Calculated properties

güggenite (Cu2MgO3) / r²SCAN+U / calculated least direct gap: 2.10 eV; vs expt.: band gap = 1.0 eV
monoclinic Ba2LuO3(O2) (P2_1/c) / HSE / calculated least direct gap: 2.57 eV / density: 6.38 g/cm³
triclinic AgHf2O3(BO3) (P-1) / HSE / calculated least direct gap: 3.91 eV / density: 8.25 g/cm³
orthorhombic MnAuNbS4 (manganese gold niobium sulfide) (I222) / HSE06+D3 / calculated least direct gap: 1.87 eV / density: 4.96 g/cm³
hexagonal WMo2N6 (tungsten molybdenum nitride) (P-62m) / HSE / calculated least direct gap: 1.66 eV
monoclinic Sr2DyOsO6 (strontium dysprosium osmium oxide) (C2/m) / HSE (remark: 4f levels left out) / calculated least direct gap: 2.39 eV / calculated band gap with spin-orbit coupling: 2.05 eV
AlNbMoO7 (P21) / HSE06+D3 / calculated least direct gap: 3.78 eV / density: 4.84 g/cm³
monoclinic Ca3Cu8O11 (calcium copper oxide) (P2/m) / r²SCAN+U+rVV10 / calculated least direct gap: 1.54 eV
Pb2ZrMoO6 (C2) / r²SCAN+U / calculated least direct gap: 1.56 eV
rhombohedral KSr3RuO6 (potassium strontium ruthenium oxide) (R-3c) / HSE / calculated least direct gap: 2.85 eV
hexagonal YCo2GaO5 (yttrium cobalt gallium oxide) (P6_3/mmc) / HSE / calculated least direct gap: 3.03 eV
monoclinic Cs3LaBi2Se6 (cesium lanthanum bismuth selenide) (C2/m) / HSE / calculated least direct gap: 2.60 eV
monoclinic Sr2TmRuO6 (strontium thulium ruthenium oxide) (P2_1/c) / HSE (remark: 4f levels left out) / calculated least direct gap: 2.50 eV
monoclinic FeTiO3 (iron titanium oxide) (Cc) / r²SCAN+U / calculated least direct gap: 1.77 eV
orthorhombic Ti2ReO6 (titanium rhenium oxide) (Pbcn) / HSE / calculated least direct gap: 2.19 eV
rhombohedral MgTe (magnesium telluride) (R3m) / HSE / calculated least direct gap: 2.32 eV; vs expt.: MgTe (F-43m): band gap = 3.5 eV (quoted in the Experimental column of Table 1)